First-principles data

Crystal, Space group, System, Method, Remark, Result, observed
CoAgB2, "Amm2, orthorhombic", -, DFT-LDA, -, density of states N(E) averaged over approximately E_F ± 0.2 eV 0.445 states/eV per atom; mean Fermi speed 2.789 10⁵ m/s, -
Si3C, R3m, "-3% uniaxial strain along [0001], other dimensions held", Tersoff (force field), without LO-TO splitting, ω_max(Γ) 922 cm⁻¹, -
Cd8S4Se3Te, "P3m1, trigonal", -, B3LYP, -, calculated E_g 1.05 eV, -
ordered Hg0.5Zn0.5S, "P3m1, trigonal", -, SevenNet-0 (machine-learned potential), -, volume per atom 23.5 A^3/atom, -
TaTiO4, Cmmm, "+1.5% biaxial strain in the (100) plane, other dimensions held", WC, -, density of states N(E) averaged over approximately E_F ± 0.2 eV 0.541 states/eV per atom; electron spin polarization in an energy window around E_F 60.30 %; largest local spin magnetic moment μ_spin 0.535 Bohr magnetons, -
ordered MoSe1.5Te0.5, "P3m1, trigonal", biaxially strained by -1% in the (0001) plane, PBE+D3(BJ), -, E(ε) − E(0) 2.895 meV per atom; mean in-plane stress (negative in compression) -2.136 GPa, -
Mn3Ga, "Pm-3n, cubic", -, r²SCAN, not the ground state, electron spin polarization in an energy window around E_F 68.33 %; largest local spin magnetic moment μ_spin 1.477 Bohr magnetons, "Mn3Ga (I4/mmm): ordered moment 2 μB (powder, for Mn, neutron diffraction)"
CsCuBr3, C2221, -1% biaxial strain in the (010) plane, GGA-PBEsol, -, E(ε) − E(0) 0.625 meV per atom; mean in-plane stress (negative in compression) -0.311 GPa, -
ordered Hf0.5Zr0.5O2, "Pmmn, orthorhombic", "biaxially strained by +1.6% in the (001) plane, cell otherwise fixed", GLLB-SC, -, calculated minimum vertical band gap 7.117 eV, -
TiO2, "P6422, hexagonal", -, GFN1-xTB (tight binding), -, volume per atom 17.0 A^3/atom, TiO2 (P42/mnm): volume 10.41 Å³/atom (diffraction)
Sc2GaAlO6, "R3, rhombohedral", in the unit cell of Sc2InAlO6, r²SCAN, -, "second-order elastic constant C33 205.9 GPa; second-order elastic constant C44 52.81 GPa; VRH Poisson's ratio 0.276; longitudinal acoustic velocity (polycrystalline average) 7.112 km s⁻¹; speed of sound (shear waves, polycrystal) 3.955 km s⁻¹; elastic Debye temperature θ_D 588.2 K", -
SnW3S7Se, P3m1, -, rev-vdW-DF2, -, ΔH_f -0.65 eV per atom, -